vdW-DF-cx predicts that hexagonal Li3P has a theoretical smallest direct gap of 2.104 eV.
B1WC gives CsScO2 in P4/nmm (on the lattice of RbScO2) a theoretical smallest direct gap of 4.896 eV.
DD-PBE0 predicts that LaTlSTe in R3m (on the lattice of KLaSTe) has a theoretical smallest direct gap of 2.719 eV.
HSE12s gives YIn2AlN4 in Cmmm (on the lattice of ScIn2AlN4) a theoretical smallest direct gap of 2.154 eV.
LAK gives MgCdTe2 in P-4m2 a theoretical smallest direct gap of 1.999 eV.
RS-DDH+SOC predicts that In3AlP2As2 in P3m1 (-4.5% uniaxial strain along [1-100], other dimensions held) has a theoretical smallest direct gap of 0.943 eV.
WC gives bct Si in I4/mmm (-0.75% uniaxial strain along [001]) a theoretical smallest direct gap of 0.470 eV. As measured, unstrained Si (Fd-3m) has a smallest direct gap of 3.4 eV (300 K).
B3PW91 gives Zn2GaAl3O8 in R-3m a theoretical smallest direct gap of 5.814 eV.
v2-sregTM gives wurtzite ZnSe (-1% biaxial strain in the (11-20) plane) a theoretical smallest direct gap of 1.747 eV. Experimentally, unstrained ZnSe (wurtzite, P63mc) has a band gap of 2.8 eV (0 K, direct).
HSE06 hybrid DFT gives scheelite-type MoCaO4 in I41/a (+2% biaxial strain in the (110) plane) a theoretical smallest direct gap of 4.823 eV. Experiment gives unstrained MoCaO4 (I41/a) a band gap of 3.87 eV (powder, optical band gap).
r2SCAN meta-GGA predicts that Zr2N2Se in P63/mmc has a theoretical smallest direct gap of 1.866 eV.
MN15 gives SrCsH2F in P4/mmm (+3% biaxial strain in the (001) plane) a theoretical smallest direct gap of 5.159 eV.
HSE06 hybrid DFT gives ordered Cd0.25Hg0.25Zn0.5Se in P-42m (+1.5% shear strain between [110] and [001]) a theoretical smallest direct gap of 1.280 eV, an energy relative to the unstrained cell of 0.552 meV/atom and a shear stress of 0.453 GPa.
HSE06 hybrid DFT predicts that GaAl4N5 in Immm (at 6 GPa) has a theoretical smallest direct gap of 5.042 eV.
DD-RSH-CAM predicts that CaBa2B2Te2Se4 in P-1 has a theoretical smallest direct gap of 2.757 eV.
evGW0@r²SCAN predicts that orthorhombic ScLaO3 in Pnma (+1.2% uniaxial strain along [010]) has a theoretical smallest direct gap of 7.108 eV. Experiment gives unstrained ScLaO3 (Pnma) a band gap of 6.0 eV (onset of optical conductivity).
DSH predicts that Zn2CdBeS4 in R3m (-1.5% biaxial strain in the (0001) plane) has a theoretical smallest direct gap of 3.280 eV.
HSE06 hybrid DFT predicts that CdLi2Cl2Br2 in Cmmm (on the lattice of Li2MgCl2Br2) has a theoretical smallest direct gap of 4.510 eV.
HSE06 hybrid DFT predicts that BiFe2SbO8 in Immm (+2.4% uniaxial strain along [100]) has a theoretical smallest direct gap of 2.058 eV, a largest spin moment on one atom of 4.213 μB, an energy relative to the unstrained cell of 6.107 meV/atom and a uniaxial stress, positive in tension of 7.016 GPa.
WC predicts that 8H-SiC in P63mc (at 6 GPa) has a theoretical smallest direct gap of 2.847 eV. In the lab, SiC (3C, F-43m) at ambient pressure shows a smallest direct gap of 6.0 eV (298 K).
HISS predicts that ordered In0.25Al0.75P0.75As0.25 in Pmm2 (+1.5% biaxial strain in the (001) plane) has a theoretical smallest direct gap of 2.486 eV.
WC predicts that TiSiO4 in I-4 (+3% biaxial strain in the (001) plane) has a theoretical smallest direct gap of 3.964 eV.
r2SCAN meta-GGA gives ZnTe in F-43m (+2.4% uniaxial strain along [110]) a theoretical smallest direct gap of 1.679 eV. Experiment gives unstrained ZnTe (cubic, F-43m) a band gap of 2.26 eV (300 K).
evGW0@r²SCAN gives h-BN in P63/mmc (+2.4% uniaxial strain along [1-100]) a theoretical smallest direct gap of 6.490 eV. In the lab, BN (hexagonal (layered), P63/mmc) shows a smallest direct gap of 6.42 eV (film, 300 K, photocurrent excitation spectroscopy).
HSE06+D3(BJ) gives C4F12P2 in P-1 (at 1.5 GPa) a theoretical smallest direct gap of 5.237 eV.
HSE06@PBE predicts that KN3 in P4/mmm has a theoretical smallest direct gap of 4.822 eV.
r²SCAN0 gives ZnLuPO in R-3m (-1.6% uniaxial strain along [1-100]) a theoretical smallest direct gap of 2.532 eV.
HISS predicts that SnCuLa3Se7 in P63 (-1.2% biaxial strain in the (0001) plane) has a theoretical smallest direct gap of 2.518 eV.
HSE06 hybrid DFT gives HgCd2Se3 in Cc a theoretical smallest direct gap of 0.934 eV.
HSE06 hybrid DFT gives CuCNS in P63mc a theoretical smallest direct gap of 3.668 eV. Experiment gives CuCNS (rhombohedral beta-CuCNS, R3m) a smallest direct gap of 3.84 eV (film, UV-vis absorption).
evGW0@PBEsol predicts that AlAuS2 in C2/c (-0.75% biaxial strain in the (001) plane) has a theoretical smallest direct gap of 1.873 eV.
r2SCAN meta-GGA predicts that SrP in P-6m2 has a theoretical smallest direct gap of 1.467 eV.